First-principles data

According to HSE06, Ag2CsOCl (space group P4/mmm) (remark: doubtful: it includes the strain energy of another functional's geometry) has a formation enthalpy of -0.66 eV per atom. At the SevenNet-0 (machine-learned potential) level, Al2Cu3Nb (space group P6_3/mmc) shows a volume of 13.9 Å^3/atom. At the MACE-MPA-0 (machine-learned potential) level, VTiSi4 (space group F222) (-3% biaxial strain in the (001) plane) shows a strain energy per atom of 27.40 meV per atom and an average in-plane stress (tensile positive) of -11.99 GPa. At the PET-MAD-S 1.6+D3(BJ) (machine-learned potential) level, CdNaF3 (space group Pm-3m) (remark: without LO-TO splitting) shows a highest-frequency Γ mode without LO–TO splitting of 492 cm^-1. According to MACE-MPA-0 (machine-learned potential), Al6Si5 (space group R-3c) has a Hill shear modulus of 20.82 GPa, a VRH Young's modulus of 57.10 GPa, an elastic stiffness coefficient c11 of 96.54 GPa, an elastic stiffness coefficient c12 of 51.26 GPa, an elastic stiffness coefficient c13 of 65.46 GPa and an elastic stiffness coefficient c33 of 119.0 GPa. According to rev-vdW-DF2, C10H4Cl5NO2S (space group P-1) (-3% strain along the [001] axis, no transverse cell relaxation) has a calculated minimum direct band gap of 1.990 eV. According to revTPSS, a sheet of Sb4SSeTe4 (+1% uniaxial strain along a shortest lattice vector) (remark: doubtful) has an electron affinity χ of 4.21 eV. According to HSE06, MnLiPO (space group Pmma) has a largest on-site spin moment of 3.210 Bohr magnetons. At the WC level, PbO2 (space group I4_1/amd) (under biaxial strain of +1% in the (100) plane) shows a volume of 17.2 Å^3/atom. Measurements on unstrained PbO2 (P42/mnm) find a volume of 13.87 Å³/atom (diffraction). According to r²SCAN+D3(BJ), Sn2Zr2S5Se3 (space group P3m1) (at 2 GPa) has a volume of 22.6 Å^3/atom. According to AK13, AlGaIn2N4 (space group Amm2) (+1% strain applied along the [100] axis) has a threshold energy for strong absorption (10 per micrometer) of 2.980 eV, an optical reflectivity at a wavelength of 589 nm of 18.37 %, a RI at 589 nm of 2.472, a 589 nm extinction coefficient of 0.243, a RI at 193 nm of 2.352 and a 193 nm extinction coefficient of 1.094. At the rev-vdW-DF2 level, 6R-TaS2 (space group R3m) (+1.2% shear strain between [11-20] and [0001]) shows an electronic density of states near the Fermi level (within about 0.2 eV) of 0.577 states/eV per atom, a strain energy per atom of 0.145 meV per atom and a shearing stress (τ) of 0.213 GPa. According to PBEsol, CuPtFe (space group Imm2) (120° magnetic spiral) has an avg. NN distance rNN of 2.593 Å. According to r2SCAN, Ti3Ni4Ge2Si2 (space group Immm) (+1% biaxial strain in the (001) plane) has an electronic density of states near the Fermi level (within about 0.4 eV) of 0.507 states/eV per atom, a strain energy per atom of 2.826 meV per atom and an average in-plane stress (tensile positive) of 3.536 GPa. At the PBEsol level, In2Au (space group Pnma) (under biaxial strain of -1% in the (010) plane) shows a volume of 21.8 Å^3/atom. Experiment gives unstrained In2Au (Fm-3m) a volume of 22.91 Å³/atom (diffraction). According to PBEsol, Hg3Sn3S2Te4 (space group Pm) has a formation enthalpy of -0.20 eV per atom. According to MS-B86bl, Al3Pt7 (space group C2/m) has an electronic density of states near the Fermi level (within about 0.2 eV) of 0.465 states/eV per atom. According to r2SCAN, WMg3N4 (space group C2/m) (under biaxial strain of +0.5% in the (001) plane) has an electron effective mass of 1.27 m0. At the HSE06 level, Ca2SrAl2As4 (space group C2/m) (remark: doubtful) shows a calculated minimum direct band gap of 0.658 eV. According to r²SCAN+D3(BJ), CBrN (space group I4mm) (at 2 GPa) has a 50th-percentile optical transition energy of 8.479 eV. At the HSE06 level, InPt2Y2 (space group P4/mbm) (under biaxial strain of +1.5% in the (001) plane) (remark: doubtful) shows an electronic density of states near the Fermi level (within about 0.2 eV) of 0.382 states/eV per atom and a strain energy per atom of 5.151 meV per atom. At the r²SCAN+rVV10+SOC level, C7H3F2Bi (space group P2_1/m) shows a volume of 13.1 Å^3/atom. According to HSE06, Hg3PbSeTe3 (space group Pmm2) (with the lattice vectors of PbCd3SeTe3) has an avg. NN distance rNN of 2.805 Å and a mean Hg-site bond distance (CN = 4) of 2.827 Å. According to vdW-DF3-opt2, TiTa4Co5 (space group P4/mmm) has an electronic density of states near the Fermi level (within about 0.2 eV) of 0.970 states/eV per atom. According to r2SCAN, FeKSe2 (space group C2/c) ((001) plane strained biaxially by +1.5%, remaining dimensions unchanged) has an electron effective mass of 3.32 m0. At the PBEsol level, GaAg2BaSe4 (space group I-42m) shows a formation enthalpy of -0.75 eV per atom. At the HSE06+D3(BJ) level, CSe2 (space group Cmce) (at 4 GPa) shows a calculated bandgap of 1.78 eV. At the r2SCAN level, FeCuBa2O3S (space group P4/nmm) (with the lattice vectors of Sr2CuFeO3S) shows a total magnetic moment per atom of 0.59 μB/atom. According to MS-B86bl, C12H24N2S2 (space group P-1) (at 3 GPa) has a calculated bandgap of 2.08 eV. According to HSE06, Pb3Sn2HgS6 (space group C2/m) has a volume of 25.5 Å^3/atom. According to r2SCAN, Ga6Co5Mn (space group Cmmm) (remark: doubtful) has a formation enthalpy of -0.17 eV per atom. At the BLYP level, BiBa2SbO6 (space group Cm) (remark: doubtful: it includes the strain energy of another functional's geometry) shows a formation enthalpy of -1.93 eV per atom.